Computed values

As4 Ba3 I4 P2 (P3m1) by SCAN (remark: doubtful: it includes the strain energy of another functional's geometry) => ΔH_f -0.5 eV/atom
C1 Ge1 Pb2 (P3m1) by PW91 (remark: doubtful: it includes the strain energy of another functional's geometry) => ΔH_f 1.0 eV/atom
Co2 Ni1 Ta1 (Pmm2) by DFT (PBEsol) (remark: doubtful: it includes the strain energy of another functional's geometry) => ΔH_f -0.1 eV/atom
B2 IrAl (Pm-3m) by revPBE => ΔH_f -0.9 eV/atom [expt.: formation enthalpy = -185.5 kJ/mol (powder, direct synthesis calorimetry)]
Cl2 Cu1 F2 In1 (P4mm) by SevenNet-l3i5 (machine-learned potential) (remark: doubtful: it includes the strain energy of another functional's geometry) => ΔH_f -1.3 eV/atom
Sc4C3N (Pm-3m) by MACE-MPA-0 (machine-learned potential) => ΔH_f -0.6 eV/atom
Sr2CuWO6 (Fm-3m) by r2SCAN meta-GGA => ΔH_f -2.5 eV/atom
Ge2 Hf1 Si2 Ti1 (C2) by DFT (PBEsol) (remark: doubtful: it includes the strain energy of another functional's geometry) => ΔH_f -0.5 eV/atom
Ag3 Sn4 (Amm2) by DFT (PBE) => ΔH_f 0.1 eV/atom
SiO₂ (silicon(IV) oxide) (I4₁/amd) by MACE-MPA-0 (machine-learned potential) => ΔH_f -2.7 eV/atom [expt.: SiO2 (phase not stated): formation enthalpy = -908.3 kJ/mol (298 K)]
As1 Co2 In1 (P2₁) by DFT (PBEsol) => ΔH_f 0.0 eV/atom
Se1 Te5 Zn6 (P3m1) by DFT-LDA (remark: doubtful: it includes the strain energy of another functional's geometry) => ΔH_f -0.4 eV/atom
Mo1 Si2 V1 (Pmmm) by PET-MAD-S 1.6 (machine-learned potential) => ΔH_f -0.2 eV/atom
N2 W1 Zr1 (P3̄m1) by revTPSS (remark: doubtful: it includes the strain energy of another functional's geometry) => ΔH_f -0.8 eV/atom
In1 Pd5 Sn1 (R3m) by DFT (PBEsol) (remark: doubtful: it includes the strain energy of another functional's geometry) => ΔH_f -0.3 eV/atom
half-Heusler MgAuSn (F4̄3m) by DFT (PBEsol) => ΔH_f -0.5 eV/atom
Mg3Pd3As4 (P-43m) by DFT (PBEsol) => ΔH_f -0.3 eV/atom
Ge1 Sc2 Te4 (I4̄m2) by DFT (PBEsol) => ΔH_f -0.8 eV/atom
Ta2Mo4CN5 (P3m1) by r²SCAN+rVV10 (remark: doubtful: it includes the strain energy of another functional's geometry) => ΔH_f -0.7 eV/atom
Al2 Ga4 N3 P3 (Cm) by MACE-MPA-0 (machine-learned potential) => ΔH_f -0.5 eV/atom
Cr1 Mn2 S3 (C2/m) by WC (remark: doubtful: it includes the strain energy of another functional's geometry) => ΔH_f -0.6 eV/atom
Co2 Fe1 Ni1 (R3̄m) by DFT (PBEsol) (remark: doubtful: it includes the strain energy of another functional's geometry) => ΔH_f 0.1 eV/atom
Ga1 In1 K2 Se4 (I4̄2m) by MACE-MPA-0 (machine-learned potential) => ΔH_f -0.9 eV/atom
Al1 Ga2 In1 P4 (Cm) by DFT (PBE) => ΔH_f -0.4 eV/atom